According to DFT-r2SCAN, CNa₄SSr (P6̄m2) (remark: doubtful: it includes the strain energy of another functional's geometry) has a formation energy of 0.0 eV/atom.

According to DFT-PBEsol, Na₃Nb₂O₉Ta (Cm) has a volume of 12 Å³/atom.

At the SevenNet-l3i5+D3(BJ) (machine-learned potential) level, HfSnS2Se2 (P3m1) (-1.5% uniaxial strain along [11-20]) shows a lowest optical phonon at the zone centre (negative if imaginary) of 19.48 cm⁻¹.

At the DFT-PBE level, ordered Cd₀.₅Mg₀.₅S₀.₅Te₀.₅ (R3m) shows a hole mass (harmonic mean over directions) of 0.268 m_e.

At the MACE-MPA-0 (machine-learned potential) level, Ge₃Si₂Sn (Cm) shows a volume of 24 Å³/atom.

According to DFT-r2SCAN, Al₂LaO₆Ti (Imm2) has a formation energy of -3.3 eV/atom.

According to DFT (LDA), Cl₈Li₆Mg (Fm3̄m) has an elastic constant C44 of 24.32 GPa, a Poisson's ratio (Hill average) of 0.234, a longitudinal speed of sound in a polycrystal of 5.405 km/s, a transverse speed of sound in a polycrystal of 3.187 km/s and an elastic Debye temperature of 412.1 K.

According to PBE+D3(BJ), WVS4 (P-6m2) (-1% biaxial strain in the (0001) plane) has a density of states within about 0.2 eV of the Fermi level of 0.322 states/eV per atom, a spin polarisation near the Fermi level of -31.02 % and a largest spin moment on one atom of 0.580 μB.

At the DFT-PBEsol level, rock-salt LaAs (Fm-3m) (-0.5% uniaxial strain along [111]) shows a volume of 28 Å³/atom. Experimentally, unstrained LaAs (Fm-3m) has a volume of 28.72 Å³/atom (diffraction).

According to DFT-PBE, Hf5C2N3 (R-3m) (-2.4% biaxial strain in the (0001) plane) has a strain normal to the (0001) plane of 1.528 %.

At the DFT-PBEsol level, SnSi4C5 (R3m) (+3% uniaxial strain along [11-20], other dimensions held) shows a mean distance to the nearest neighbour of 1.911 Å, a shortest distance from C to its first shell of neighbours of 1.853 Å and a longest distance from C to its first shell of neighbours of 2.067 Å.

According to SevenNet-l3i5 (machine-learned potential), CuF₄In (R3̄m) has a volume of 13 Å³/atom.

According to DFT-PBE, IrPdSi₄Ti₂ (Pm) (+1.5% (001) biaxial strain) has a calculated band gap of 0.0 eV.

According to rev-vdW-DF2, indium nitride (InN) (F4̄3m) has a bulk modulus of 123 GPa. Experiment gives InN (wurtzite, P63mc) a bulk modulus of 144 GPa (X-ray diffraction).

According to rev-vdW-DF2, ordered W₀.₅Mo₀.₅S₀.₂₅Te₁.₇₅ (Pm) has a volume of 25 Å³/atom.

At the DFT-PBE level, Ga4Sb3As (P-43m) shows a lattice constant a of 6.102 Å, a density of 5.255 g/cm³ and a mean distance to the nearest neighbour of 2.597 Å.

At the DFT-r2SCAN level, HfZrTi2O8 (P422) (-1.5% uniaxial strain along [110]) shows an energy relative to the unstrained cell of 1.526 meV/atom and a uniaxial stress, positive in tension of -2.927 GPa.

At the DFT-PBEsol level, ordered Sc₀.₅Al₀.₅N (P3m1) shows a static dielectric constant of 12.

According to GFN1-xTB (tight binding), ordered W₀.₅Mo₀.₅SSe (Pm) (+1% (001) biaxial strain) (remark: doubtful: it relaxed to a cell whose proportions differ from the given one's by over 8%) has a calculated smallest direct gap of 1.171 eV. As measured, W0.5Mo0.5SSe (alloy, P63/mmc) has an optical gap of 1.74 eV (nanostructure, UV-Vis absorbance).

At the DFT-PBEsol level, Al₃N₇Sc₄ (C2/m) shows a mean electron effective mass of 0.33 m_e.

According to rVV10, a freestanding sheet of HfSeTe has an electron affinity of 4.8 eV.

At the rVV10 level, GeIn₃SbSe₇ (P3m1) (-1.5% (0001) biaxial strain) shows an energy relative to the unstrained cell of 3.709 meV/atom and a mean in-plane stress, positive in tension of -1.487 GPa.

At the WC level, ordered Ge₀.₅Si₀.₅S₂ (I4̄) (+1.2% strain applied along the [110] axis) (remark: doubtful) shows a hole mass (harmonic mean over directions) of 1.150 m_e.

According to MACE-MPA-0 (machine-learned potential), As4SeO (Pc) (remark: doubtful: it includes the strain energy of another functional's geometry) has a formation energy of -0.1 eV/atom.